We ran DFT-PBE on RuIr [R-3m] and found that its lattice constant a is 2.713 Å, its unit-cell edge length c is 13.32 Å, its crystallographic density D<sub>x</sub> is 17.22 g/cc, its average nearest-neighbor distance ⟨d<sub>NN</sub>⟩ is 2.713 Å and its shortest interatomic distance is 2.713 Å.

We ran PET-OMat-S (machine-learned potential) on trigonal GaAlNP [P3m1] and found that its Hill shear modulus is 60.26 GPa, its modulus of elasticity (Hill average) is 152.9 GPa, its C<sub>11</sub> is 191.6 GPa, its C<sub>12</sub> is 63.26 GPa, its C<sub>13</sub> is 64.72 GPa and its C<sub>33</sub> is 227.6 GPa.

We ran DFT-PBE on the (001) surface plane of cubic PdSe<sub>2</sub> [Pa-3] (6.2 Å thick) and found that its average nearest-neighbor distance ⟨d<sub>NN</sub>⟩ is 2.489 Å, its slab thickness between the outermost nuclei is 4.836 Å and its shortest interatomic distance is 2.459 Å.

As measured, TiC (Fm-3m) has a mean surface energy of 1.19 J/m² (polycrystal). We ran WC on the (001) surface plane of rocksalt TiC (10.7 Å thick) (remark: doubtful: it includes the strain energy of another functional's geometry) and found that its surface energy per unit area is 1.9 J/m².

When the (001) surface plane of MnP-type NiSi [Pnma] (11.3 Å thick) is calculated with PET-OMat-S (machine-learned potential), the surface energy per unit area is 1.8 J/m².

When W<sub>Re</sub> in hexagonal ReB<sub>2</sub> [P6<sub>3</sub>/mmc] (1 of 8 replaced) is calculated with BLYP, the electronic DOS in a window of about ±0.4 eV centered on the Fermi energy is 0.237 states/eV per atom.

We ran DFT-r2SCAN on Ti<sub>i</sub><sup>×</sup> in rhombohedral Ti<sub>8</sub>C<sub>5</sub> [R-3m] (26-atom simulation cell) and found that its electronic DOS in a window of about ±0.4 eV centered on the Fermi energy is 0.490 states/eV per atom.

We ran DFT-PBEsol on GaInAsSb [Pmm2] and found that its lattice constant a is 4.287 Å, its lattice parameter b is 4.326 Å and its unit-cell edge length c is 6.124 Å.

We ran DFT-r2SCAN on the (11-20) surface plane of hexagonal PdSe [P6<sub>3</sub>/mmc] (3.8 Å thick) and found that its electronic DOS in a window of about ±0.4 eV centered on the Fermi energy is 0.897 states/eV per atom.

When the (110) surface plane of cubic NaH [Fm-3m] (3.4 Å thick) is calculated with revPBE+D3, the ionization potential (IP) is 4.4 eV.

When SnGeSb2Te5 [Cm] is calculated with DFT-PBE, the shortest interatomic distance is 2.768 Å.

We ran HSEsol on the (010) surface plane of monoclinic TiSiN<sub>2</sub>O [Cc] (11.6 Å thick) and found that its calculated minimum direct energy gap is 3.125 eV.

When Ir is calculated with PBE+SOC, the electronic DOS in a window of about ±0.4 eV centered on the Fermi energy is 1.017 states/eV per atom.

Experimentally, Pd (fcc, Fm-3m) has a mean surface energy of 2.1 J/m². We ran PET-OMat-S (machine-learned potential) on the (111) surface plane of Pd (11.2 Å thick) and found that its surface energy per unit area is 1.3 J/m².

When InGaO3 [R32] is calculated with PBEsol+D3(BJ), the formation energy is -1.8 eV per atom.

We ran DFT-PBEsol on B<sub>i</sub><sup>×</sup> in orthorhombic MoB<sub>4</sub> [Immm] (25-atom simulation cell, Mo-rich chemical potentials) and found that its formation enthalpy is 2.8 eV.

We ran DFT-PBEsol on monoclinic Sn<sub>3</sub>Ge<sub>4</sub>Si<sub>2</sub>C [Cm] (remark: doubtful: it includes the strain energy of another functional's geometry) and found that its ΔE<sub>mix</sub> vs. Cm Sn<sub>3</sub>Ge<sub>4</sub>Si<sub>3</sub> and Cm Sn<sub>3</sub>Ge<sub>4</sub>C<sub>3</sub> is 15.13 meV/atom.

When monoclinic ordered In<sub>0.625</sub>Al<sub>0.25</sub>Ga<sub>0.125</sub>Te [C2] is calculated with DFT-PBEsol (remark: doubtful: the gap is so narrow that the bands may be inverted), the effective mass of electrons is 0.16 m_0.

In the lab, GaN (P63mc) shows an ionisation energy of 7.5 eV (p-type; sum of electron affinity and band gap). We ran HSE06@PBE on the (10-10) surface plane of GaN (13.9 Å thick) and found that its ionization potential (IP) is 6.5 eV.

When tetragonal TaWMo [I4mm] is calculated with DFT-PBEsol, the lattice constant a is 3.176 Å, the unit-cell edge length c is 9.583 Å, the crystallographic density D<sub>x</sub> is 15.83 g/cc, the average nearest-neighbor distance ⟨d<sub>NN</sub>⟩ is 2.732 Å and the shortest interatomic distance is 2.714 Å.

We ran PBE+D3 on monoclinic ordered In<sub>0.25</sub>Ga<sub>0.5</sub>Al<sub>0.25</sub>Sb [Cm] (remark: doubtful: it includes the strain energy of another functional's geometry) and found that its formation energy is -0.2 eV per atom.

When rhombohedral BiRuO<sub>3</sub> [R3c] is calculated with DFT-PBE, the formation energy is -0.9 eV per atom.

When C<sub>P</sub> (site 2 of 2) in tetragonal ordered AlP<sub>0.75</sub>As<sub>0.25</sub> [P-4m2] (1-in-12 doping, with +1.5% equibiaxial strain parallel to (001)) is calculated with DFT-PBE, the lattice constant a is 3.993 Å, the unit-cell edge length c is 10.72 Å, the average bond length at the dopant site (4 nearest neighbors) is 2.036 Å and the change in average atomic volume is -2.257 %.

As measured, bulk NbAs (I41md) has a band gap of 0 eV (a metal, no gap). We ran DFT-PBE on the (110) surface plane of tetragonal NbAs [I4<sub>1</sub>md] (4.9 Å thick) and found that its calculated energy band gap is 0.0 eV.